{"formula": "Co2Ge3Ni", "sg": "Pnma, #62", "xc": "r²SCAN", "V/N [Å³/atom]": 13.1}
{"formula": "O5PTc", "sg": "P4/n, #85", "xc": "r²SCAN", "V/N [Å³/atom]": 12.2}
{"formula": "ordered Ga0.25Al0.75Sb0.75As0.25", "sg": "Pmn21, #31", "xc": "r2SCAN+rVV10", "V/N [Å³/atom]": 27.3}
{"formula": "Ge3Th5", "sg": "P63/mcm, #193", "xc": "r²SCAN", "V/N [Å³/atom]": 27.8}
{"formula": "Ag3Sb", "sg": "P63/mmc, #194", "xc": "PBEsol", "V/N [Å³/atom]": 18.6, "experiment": "Ag3Sb (Pmm2): volume 18.69 Å³/atom (diffraction)"}
{"formula": "Ca2KO10Ta3", "sg": "P21, #4", "xc": "r²SCAN", "V/N [Å³/atom]": 12.9}
{"formula": "Sc2Ge3Te", "sg": "Cmcm", "xc": "r²SCAN", "V/N [Å³/atom]": 20.3}
{"formula": "Co4Sb2Si", "sg": "P63/mmc, #194", "xc": "r²SCAN", "V/N [Å³/atom]": 14.4}
{"formula": "IrPt2Cu2", "sg": "P21/m", "xc": "PBEsol", "V/N [Å³/atom]": 13.6}
{"formula": "Cu3Te", "sg": "Pmmn, #59", "xc": "r²SCAN", "V/N [Å³/atom]": 17.1}
{"formula": "AlCu7", "sg": "Fm-3m, #225", "xc": "r²SCAN", "V/N [Å³/atom]": 11.8}
{"formula": "MnCo3Al2", "sg": "P4/mmm", "xc": "r²SCAN", "V/N [Å³/atom]": 11.5}